Compound	Space group	System	Method	Remark	Result	expt.
tetragonal tungstia	P4/nmm, tetragonal	-	PET-OMat-S (machine-learned potential)	doubtful	energy relative to the Pbca structure -0.290 meV/atom	-
Pb3Cd3Sb2WO14	P321	-	PBE	-	formation energy -1.32 eV/atom	-
Pb2HfTiO6	I4/m	-	PBE	-	lattice constant a 5.714 Å; lattice constant c 8.170 Å; density 9.174 g/cm³; mean distance to the nearest neighbour 2.136 Å; shortest distance from Ti to its first shell of neighbours 1.987 Å; longest distance from Ti to its first shell of neighbours 1.989 Å	-
CuAu-ordered In0.5Ga0.5P	-	-	PBE	-	elastic constant C33 104.6 GPa; elastic constant C44 50.15 GPa; Poisson's ratio (Hill average) 0.255; Vickers hardness (empirical estimate) 5.912 GPa; longitudinal speed of sound in a polycrystal 5.231 km/s; transverse speed of sound in a polycrystal 3.001 km/s	-
BaFeO3	Pm-3m, cubic	+1.5% shear, axes [001] and [110]	PBE	-	density of states within about 0.2 eV of the Fermi level 0.229 states/eV per atom; spin polarisation near the Fermi level -15.03 %; largest spin moment on one atom 2.811 μB; energy relative to the unstrained cell 0.959 meV/atom; shear stress 1.656 GPa	-
CSi9	Cm, monoclinic	-	PET-OMat-S (machine-learned potential)	without LO-TO splitting	highest zone-center phonon 709 cm-1	-
Co3Fe4Ni	Cmmm, orthorhombic	+1.5% strain applied along the [010] axis	SevenNet-0 (machine-learned potential)	doubtful: it relaxed to a cell whose proportions differ from the given one's by over 8%	uniaxial stress, positive in tension -0.516 GPa	-
rock salt columbium carbide	-	-	LDA	-	density of states within about 0.2 eV of the Fermi level 0.352 states/eV per atom; mean Fermi velocity 8.319 10⁵ m/s	-
ordered Al0.25Ga0.75Bi	P-43m, cubic	-	PET-MAD-S 1.6 (machine-learned potential)	-	shear modulus (Hill average) 23.55 GPa; Young's modulus (Hill average) 59.30 GPa; elastic constant C11 61.66 GPa; elastic constant C12 30.73 GPa; elastic constant C44 31.21 GPa	-
GeSi3	Cm	+1% uniaxial strain along [001]	GFN1-xTB (tight binding)	doubtful: the gap is so narrow that the bands may be inverted	electron effective mass 0.34 m_e	-
cubic perovskite lead metastannate	Pm-3m, cubic	at p = 4 GPa	PBEsol	-	volume 13.1 Å³/atom	PbSnO3 (Fd-3m) at ambient pressure: volume = 15.39 Å³/atom (diffraction)
AlB3Sb4	P-6m2, hexagonal	-	PBE+D3(BJ)	-	formation energy 1.02 eV/atom	-